Computed values

vdW-DF3-opt2 run on Ti4Zn (I4/mmm), (100)-plane biaxial strain: -2.4% finished: density of states within about 0.2 eV of the Fermi level = 1.288 states/eV per atom
r²SCAN0 run on InAlPSb (Pmm2), -1% biaxial strain in the (001) plane finished: computed smallest direct gap = 1.715 eV
PBEsol+DMFT run on NiAl5 (P-3m1) finished: largest lasting moment of a d shell in the paramagnet = 0.037 μB, largest instantaneous moment of a d shell = 0.959 μB, mass enhancement of the quasiparticles = 1.065
GFN1-xTB (tight binding) run on ordered Sn0.5Ge0.5 (R-3m) finished: volume = 28.6 Å³/atom
PBEsol+D3 run on Sr2Sb2O2S3 (C2/m), (001)-plane biaxial strain: +1.2% finished: energy relative to the unstrained cell = 2.312 meV/atom, mean in-plane stress, positive in tension = 1.438 GPa
SevenNet-0+D3(BJ) (machine-learned potential) run on BiTaO4 (Cmc21) finished: volume = 13.8 Å³/atom; vs expt.: BiTaO4 (Pnna): volume 13.72 Å³/atom (diffraction)
PET-OMat-S (machine-learned potential) run on In2BAlSb2P2 (P1) finished: volume = 24.4 Å³/atom
PBEsol run on Pb3Ge2Si (Imm2) finished: volume = 30.7 Å³/atom
optPBE-vdW run on Li4CuNBrCl (Imm2) finished: volume = 16.7 Å³/atom
HSE06 run on α-Sn (Fd-3m), +0.8% uniaxial strain along [001] finished: density of states within about 0.2 eV of the Fermi level = 0.009 states/eV per atom
BEEF-vdW run on LiCdPSe4 (I-4) (remark: doubtful: the result may have an error that comes from the set-up or the analysis) finished: lowest optical phonon at the zone centre (negative if imaginary) = 43.45 cm⁻¹
r2SCAN run on Hf2Ge (I4/mcm) finished: energy of formation = -0.72 eV/atom
r²SCAN+D3(BJ) run on AgBS2 (C2/c), (001)-plane biaxial strain: -1% (remark: doubtful: it relaxed to a cell whose proportions differ from the given one's by over 8%; without LO-TO splitting) finished: top optical phonon = 806 cm-1
HSE06 run on Sr2LuWO6 (C2/m) finished: density of states within about 0.2 eV of the Fermi level = 0.300 states/eV per atom
r2SCAN run on ordered MgS0.5Te0.5 (R3m) finished: volume = 27.8 Å³/atom
SCAN+rVV10 run on Nb3MoSi2Ge2 (Pmm2) finished: computed band gap = 0.00 eV
PBEsol run on ordered Mg0.5Cd0.25Zn0.25Se0.25S0.75 (Pm) finished: energy of formation = -1.01 eV/atom
r2SCAN run on CdPt5P (P4/mmm), cell parameters taken from MgPt5P finished: lowest optical phonon at the zone centre (negative if imaginary) = 64.88 cm⁻¹
PBEsol run on MnIrCoGe (F-43m), at p = 9 GPa finished: lowest optical phonon at the zone centre (negative if imaginary) = 196.3 cm⁻¹
HSE06 run on Ga2BAlN3As (Pm) finished: computed band gap = 1.05 eV
PBEsol+D3(BJ) run on SrMgO2 (I41/amd) finished: energy of formation = -2.81 eV/atom
PBEsol run on LiCuHgSiS4 (I-4) finished: energy of formation = -0.67 eV/atom
PBEsol run on BeZn2S2Se (I-4m2) finished: computed band gap = 2.33 eV
N12 run on ZnGa2Te2Se2 (C2) (remark: doubtful) finished: mean electron mass = 0.21 m_e
PBEsol run on BeTe (F-43m), +4.5% shear strain between [110] and [001] finished: lowest optical phonon at the zone centre (negative if imaginary) = 456.7 cm⁻¹, mean electronic relative permittivity = 7.556, long-wavelength refractive index (mean over directions) = 2.749; vs expt.: unstrained BeTe (F-43m): electronic permittivity 6.9, refractive index 2.65 (at 589 nm)
r2SCAN run on Pd4CuIn3 (P4/mmm), cell parameters taken from Pd4CuAl3 finished: mean distance to the nearest neighbour = 2.606 Å, mean distance from the In site to its first shell of neighbours = 2.783 Å
r2SCAN run on HfTa3Cr8 (P-4m2) finished: density of states within about 0.4 eV of the Fermi level = 0.788 states/eV per atom
PBEsol run on NaAlH4 (Cmcm) finished: elastic Debye temperature = 351.0 K
PET-OMat-S (machine-learned potential) run on Hf2Co3Al (R-3m) finished: lowest optical phonon at the zone centre (negative if imaginary) = 90.30 cm⁻¹
HSE12+SOC run on In2WO6 (P-31m) finished: elastic constant C44 = 133.8 GPa, highest zone-centre vibration of the computed cell = 869.4 cm⁻¹, Poisson's ratio (Hill average) = 0.291, longitudinal speed of sound in a polycrystal = 6.788 km/s, transverse speed of sound in a polycrystal = 3.687 km/s, elastic Debye temperature = 540.2 K
r2SCAN run on PdAu2Zn2 (R-3m), (0001)-plane biaxial strain: -1.5% (remark: without LO-TO splitting) finished: top optical phonon = 194 cm-1
r2SCAN run on cubic Laves phase NbCr2, (001)-plane biaxial strain: +1.5% finished: lowest optical phonon at the zone centre (negative if imaginary) = 190.1 cm⁻¹